{"compound": "CuBr-IV", "space_group": "P4/nmm", "system": "+2.25% (001) biaxial strain", "method": "r²SCAN+D3(BJ)", "volume [Å³ per atom]": 22, "observed": "unstrained CuBr (F-43m): volume = 23.03 Å³/atom (diffraction)"}